r²SCAN, for the best-conducting or the mean polarisation predicts that ScTi13N16 (P4/mmm, tetragonal) has an energy ħω_pl of the lowest plasma resonance (highest-conductivity or mean polarisation) of 1.57 eV.
hybrid DFT (HSE06) predicts that ThSiO4 (thorium(IV) silicate) (I41/amd, tetragonal) has a calculated smallest valence-to-conduction band separation at the same k-point of 7.00 eV.
DFT (r2SCAN) predicts that Sn4O7 (P42/m) (gap: G0W0, wavelength: 589, thickness: 500) has a calculated Kane parameter E_p for the transition across the lowest direct bandgap of 0.00 eV.
DFT (r2SCAN) gives SmAcBe2O5 (C2, monoclinic) (remark: 4f moments left out) a magnetic moment of 0.00 μB per atom.
rev-vdW-DF2 predicts that LaBr2 (lanthanum(II) bromide) (I4/mmm, tetragonal) has a magnetic moment of 0.00 μB per atom.
Boltzmann equation in PET-MAD, on a structure that the potential relaxed and DFT didn't predicts that MgCo2O4 (magnesium cobaltite) (Fd-3m, cubic) (temperature: 300) has a MLIP-BTE fraction of phonon thermal conductivity arising from intermode tunneling at 300 K of 1.49 %, a proportion of heat-carrying phonon scattering due to 4-phonon interactions at 300 K (Peierls-Boltzmann equation, machine-learning force field) of 1.9 %, a mean free path above which phonons carry half of the heat at 300 K (Boltzmann transport, machine-learned potential) of 202.3 nm, a 300 K lattice thermal conductivity (LTC) along a from the Peierls–Boltzmann equation using a machine-learned potential of 73.74 W/m·K, a lattice contribution to the thermal conductivity along b at 300 K (Boltzmann transport, ML interatomic potential) of 73.74 W/m·K and a c-axis κ_lat at 300 K from Boltzmann transport with a machine-learned force field of 73.74 W/m·K.
an optimally tuned hybrid (PBE-based) predicts that La2Ga3AlN6 (P1) has a tuned short-range Fock exchange fraction α of 15.8 % and a spread Ω of the Wannier function used in the optimal tuning of 2.15 Å².
r²SCAN+rVV10 gives K5InSe4 (P21/m) a volume per atom of 33.1 Å³/atom.
r²SCAN+rVV10 predicts that Be5Te4Se (Imm2, orthorhombic) has a ρ_calc of 4.95 g/cm^3, a signed distance to the hull of all other phases (positive above) of 20 meV per atom and a crystal binding energy relative to isolated atoms of 3.75 eV atom⁻¹.
r²SCAN+rVV10 predicts that Cu2Se3 (Fdd2) has a spectral width of the hyperbolic region of 0.00 eV, a C* value in CIELAB colour space of 3, a L* colour parameter of 72, an a* (+ red, − green) of 3, a b* component in CIE L*a*b* color space of -1 and a smallest principal value of ħω_p of 1.65 eV.
DFT (r2SCAN) gives Ba2CaSc2S6 (C2/c, monoclinic) a volume per atom of 24.4 Å³/atom.
DFT (r2SCAN) gives the (10-11) face of moissanite-6H (carborundum) (remark: may be polar) a specific surface energy of 3.50 J m-2. Experimentally, SiC (phase not stated) has a mean surface energy of 2.8 J/m² (ceramic).
DFT (r2SCAN) predicts that Ga3Si6P3N16 (P1, triclinic) has a shear modulus of 128 GPa and an E of 322 GPa.
DFT (r2SCAN) gives CsSnSb (P3m1, trigonal) a volume per atom of 41.7 Å³/atom.
DFT (r2SCAN) gives 2H-copper scandium oxide a mean linear thermal expansion coefficient at 300 K within the full quasi-harmonic approximation (r2SCAN) of 3.9 10⁻⁶/K, a proportion of the positive part of the thermal expansion coefficient α at 300 K cancelled by phonons with Grüneisen parameter γ < 0, from the r2SCAN functional of 32 % and a r2SCAN-calculated κ_ph/CLTE at T = 300 K of 6.25 MW/m.
DFT (r2SCAN) predicts that Zn2AuInSn2Te8 (P-4, tetragonal) has a shear modulus of 16 GPa and an E of 40 GPa.
Boltzmann equation in r²SCAN gives β-cristobalite-type germanium(IV) oxide (I-42d, tetragonal) (temperature: 300) a mean phonon thermal conductivity at 300 K calculated with the r2SCAN functional of 10.9 W/m·K, a 300 K lattice thermal conductivity (LTC) in the lowest-κ direction from r2SCAN Boltzmann transport calculations of 8.09 W/m·K, a κ_L anisotropy (max/min) at 300 K from the r²SCAN phonon BTE of 1.52, a r2SCAN BTE mode-averaged phonon linewidth normalized by frequency at 300 K of 1.65 % and a coherence fraction κ_C/(κ_P + κ_C) at 300 K from r2SCAN BTE calculations of 1.80 %. When GeO2 (P42/mnm) is measured, the thermal conductivity is 52.9 W/(m K) (film, 1100 nm, along c, 300 K, time-domain thermoreflectance).
isotropic Eliashberg theory in r²SCAN gives Co2Ni2ZnSi5 (P-3m1, trigonal) (spin-orbit: if heavy) a superconducting critical temperature T_c (isotropic Migdal–Eliashberg, r2SCAN, with any spin–orbit coupling correction) of 0.0 K.
hybrid DFT (HSE06) predicts that NaN5 (sodium pentazolate) (C2/c, monoclinic) has a calculated smallest valence-to-conduction band separation at the same k-point of 7.48 eV.
DFT (r2SCAN) predicts that Cs2PbGe (P-42c, tetragonal) has a shear modulus of 5 GPa and an E of 12 GPa.
DFT (r2SCAN) gives a (10-10)-oriented GaAl3As4 surface (P63mc, hexagonal) an IP of 5.49 eV.
DFT (r2SCAN) gives Ge4O7F (Imm2, orthorhombic) a ρ_calc of 5.81 g/cm^3, a signed distance to the hull of all other phases (positive above) of 165 meV per atom, a crystal binding energy relative to isolated atoms of 4.72 eV atom⁻¹ and a DOS at the Fermi level of 0.09 per eV per atom.
r²SCANh predicts that Rb4Hf4Ge3O16 (Pba2, orthorhombic) (remark: without LO-TO splitting) has a highest Γ-point phonon frequency of 859 cm-1.
r²SCAN+rVV10 gives ThTe (thorium monotelluride) (Fm-3m, cubic) a magnetic moment of 0.00 μB per atom.
DFT (r2SCAN) gives HfZrRu2 (Fm-3m, cubic) a ΔH_f of -0.79 eV atom⁻¹.
r²SCANh predicts that MgSiAs2 (Pna21) has a magnetic moment of 0.00 μB per atom.
DFT (r2SCAN) predicts that AlAsO4 (aluminum orthoarsenate) (I-4, tetragonal) has a highest zone-centre vibrational wavenumber excluding the longitudinal-optical (LO) shift of 980 cm-1, a frequency of the most intense Raman mode in the 120–400 cm⁻¹ range of 359 cm-1, a Raman efficiency of the most intense line between 120 and 400 cm⁻¹ of 101.8 10⁻⁹ per cm and steradian, a Raman area ratio A_peak/A_total (strongest peak within 120–400 cm⁻¹ over full spectrum) of 50 % and a combined scattering efficiency of all Raman peaks from 120 to 400 cm⁻¹ (longitudinal optical phonons omitted) of 141.4 10⁻⁹ per cm and steradian.
Boltzmann equation in r²SCAN+U predicts that CuTi2O5 (C2/c, monoclinic) (remark: without scattering by spins) has a ratio of maximum to minimum directional lattice thermal conductivity at 300 K from the Boltzmann transport equation with r2SCAN+U of 1.41, a lattice thermal conductivity along the least conductive direction at 300 K (BTE, r2SCAN+U) of 4.77 W/m·K and an average κ_lat (r2SCAN+U, 300 K) of 5.45 W/m·K.
DFT (r2SCAN) gives a (103)-oriented FeCoPt surface (I4mm, tetragonal) a specific surface energy of 2.05 J m-2.
r²SCAN+rVV10 gives Au2Sn (P-3m1, trigonal) a shear modulus of 15 GPa and an E of 44 GPa.
r²SCAN+U gives Bi2FeCrO6 (bismuth iron chromium oxide) (R3, rhombohedral) a largest atomic magnetic moment of 3.93 μB, a magnetization of 0.19 T and a magnetic energy difference ΔE = E_other − E_FM (lowest-energy other order) of -29 meV per magnetic atom.
DFT (r2SCAN) predicts that a (10-10)-oriented Hf2BiS surface (P63/mmc, hexagonal) has a WF of 3.82 eV.